formula, symmetry, expt., method, remark, result
C14 TaMn2, -, "a = 4.852, c = 7.911 Å (MgZn2 type (C14))", r2SCAN, -, a 4.971 Å; lattice parameter c 7.986 Å
hexagonal Ti5Si3, -, a = 7.465 Å (hexagonal), PBE+D3, -, a 7.373 Å; lattice parameter c 5.041 Å
ZrSiO4, I41/amd, "a = 6.59, c = 5.99 Å (zircon)", r2SCANh, -, a 6.608 Å; lattice parameter c 5.975 Å
Lu-In compound Lu5In3, P63/mcm, -, r2SCAN, -, a 8.821 Å; lattice parameter c 6.372 Å
Rh-Ti-Sn compound Rh2TiSn, I4/mmm, -, revPBE, -, a 4.169 Å; lattice parameter c 7.405 Å
GdAs, Fm-3m, a = 5.862 Å (298 K), rev-vdW-DF2, -, a 5.859 Å
lead copper oxide (PbCu2O2), C2/c, "a = 8.223, b = 8.289, c = 6.015 Å (diffraction, on the paper's own axes)", HSE06, -, a 8.256 Å; b-axis length 8.478 Å; lattice parameter c 5.981 Å; crystallographic angle β 132.08 °
SrFe2As2, I4/mmm, "a = 3.92, c = 12.4 Å (tetragonal, 300 K)", LDA, -, a 3.893 Å; lattice parameter c 11.059 Å
3C-Ag, -, "a = 4.086 Å (fcc, 298 K)", PBEsol, -, a 4.054 Å
TbB4, P4/mbm, a = 7.13 Å (tetragonal), AM05, -, a 7.067 Å; lattice parameter c 3.993 Å
Mo, Im-3m, "a = 3.147 Å (bcc, polycrystal, 298 K, sintered bar and arc-cast ingot, polished section)", optB86b-vdW, -, a 3.146 Å
LaV2Al20, Fd-3m, "a = 14.623 Å (293 K, diffraction)", PBEsol, -, a 14.486 Å
rocksalt EuSe, Fm-3m, a = 6.191 Å (298 K), HSE06, -, a 6.213 Å
rocksalt KH, -, a = 5.71 Å (rock salt), r2SCAN+D3, -, a 5.602 Å
tetragonal zircon BiVO4, -, "a = 7.307, c = 6.466 Å", HSEsol, -, a 7.245 Å; lattice parameter c 6.368 Å
AlB2-type MgB2, -, "a = 3.083, c = 3.52 Å (polycrystal, from 98% crystalline boron)", r2SCAN-L, -, a 3.063 Å; lattice parameter c 3.485 Å
δ-YH2, Fm-3m, a = 5.205 Å, BLYP, -, a 5.256 Å
barium gadolinium niobium oxide (Ba2GdNbO6), I4/m, "a = 5.994, c = 8.511 Å (tetragonal)", r2SCAN+rVV10, -, a 5.970 Å; lattice parameter c 8.540 Å
weissbergite (TlSbS2), P-1, "a = 6.123, b = 6.293, c = 11.838 Å (on the paper's own axes)", PBE, -, a 6.345 Å; b-axis length 6.995 Å; lattice parameter c 11.969 Å; α 104.76 °; crystallographic angle β 96.66 °; interaxial angle gamma 109.46 °
dioptase (CuSiO3·H2O), -, "a = 14.61, c = 7.8 Å (dioptase (phenacite type))", HSE06+D3, -, a 14.516 Å; lattice parameter c 7.712 Å
B20 OsSi, -, a = 4.729 Å, r2SCAN-L, -, a 4.788 Å
gadolinium silicide (GdSi), Pnma, "a = 7.973, b = 3.858, c = 5.753 Å (diffraction, on the paper's own axes)", PBE, -, a 8.017 Å; b-axis length 3.867 Å; lattice parameter c 5.764 Å
thallium bismuth telluride (TlBiTe2), R-3m, a = 4.527 Å (X-ray diffraction), B3LYP, -, a 4.650 Å; lattice parameter c 24.632 Å
Y3Sc2Al3O12, Ia-3d, a = 12.324 Å, r2SCAN+rVV10, -, a 12.303 Å
Rb, Im-3m, a = 5.63 Å (bcc), r2SCAN+D4, -, a 5.721 Å
KY(TeO3)2, Pnma, "a = 13.563, b = 5.991, c = 8.56 Å (298 K, diffraction, on the paper's own axes)", revTPSS, -, a 13.550 Å; b-axis length 6.041 Å; lattice parameter c 8.688 Å
rock-salt SnTe, Fm-3m, "a = 6.33 Å (rock-salt, 300 K)", LAK, -, a 6.537 Å
orthoferrite TbFeO3, -, "a = 5.33, b = 5.6, c = 7.65 Å (orthorhombic perovskite, single crystal, 300 K, Pbnm setting, x-ray diffraction, on the paper's own axes)", HSE06+D3, -, a 5.564 Å; b-axis length 7.563 Å; lattice parameter c 5.255 Å
neodymium telluride (Nd2Te3), Pnma, "a = 12.186, b = 4.387, c = 11.869 Å (153 K, diffraction, on the paper's own axes)", r2SCANh, -, a 12.330 Å; b-axis length 4.431 Å; lattice parameter c 12.077 Å
CdI2-type GeI2, P-3m1, a = 4.249 Å (CdI2 type), RPBE, it relaxed far from the starting structure, a 4.390 Å; lattice parameter c 8.749 Å
AlB2-type HoB2, -, a = 3.273 Å (AlB2 type), rev-vdW-DF2, -, a 3.270 Å; lattice parameter c 3.820 Å
antifluorite Be2B, Fm-3m, a = 4.67 Å (cubic), optB86b-vdW, -, a 4.570 Å